Crystal & Space group & System & Theory & Remark & Highest phonon wavenumber at q = 0 (without LO–TO splitting) [cm-1] & observed \\
\hline
cadmium selenide (CdSe) & P6_3/mmc, No. 194 & - & PET-OMat-S (machine-learned potential) & without LO-TO splitting & 157 & - \\
SrCaTi2O6 & I-42m, No. 121 & - & PBEsol & without LO-TO splitting & 817 & - \\
ZrTi2 & P6/mmm, No. 191 & +1% (0001) biaxial strain & SevenNet-0 (machine-learned potential) & without LO-TO splitting & 133 & - \\
CuInSn2P4 & I-4, No. 82 & - & PBEsol & without LO-TO splitting & 346 & - \\
InBN2 & P3m1, No. 156 & - & PET-OMAD-S (machine-learned potential) & without LO-TO splitting & 1128 & - \\
wurtzite indium antimonide & - & - & LDA & without LO-TO splitting & 182 & InSb (F-43m): highest zone-centre phonon 179.5 cm⁻¹ (300 K, THz-TDS and far-FTIR reflectivity) \\
BC8 silicon & - & -1% (001) biaxial strain & SCC-DFTB (tight binding) & without LO-TO splitting & 475 & unstrained Si (diamond, Fd-3m): highest zone-centre phonon 520.2 cm⁻¹ (single crystal, 298 K, Raman scattering) \\
ZrTiCl8 & P2 & - & PBE+D3(BJ) & without LO-TO splitting & 440 & - \\